NaSrPd4 (Cmmm) / DFT-LDA / bulk modulus B: 81 GPa
lanthanum copper zinc arsenide LaCuZnAs2 (P3m1) / r2SCAN meta-GGA / bulk modulus B: 80 GPa
Cu-Ga-Al compound Cu2GaAl2 (P-3m1) / r2SCAN meta-GGA / bulk modulus B: 111 GPa
zinc aluminum rhodium oxide ZnAl2Rh2O7 (R3m) / r2SCAN meta-GGA / bulk modulus B: 228 GPa
theta-copper dialuminide (I4/mcm) / r2SCAN meta-GGA / bulk modulus B: 115 GPa; vs measured: bulk modulus 113.4 GPa (4.2 K, ultrasonic pulse-echo)
lutetium oxyfluoride (F-43m) / r2SCAN meta-GGA / bulk modulus B: 170 GPa
LiGaSi2N4 (Pm) / r2SCAN meta-GGA / bulk modulus B: 187 GPa
Na2SnO3 (C2/c) / r2SCAN meta-GGA / bulk modulus B: 94 GPa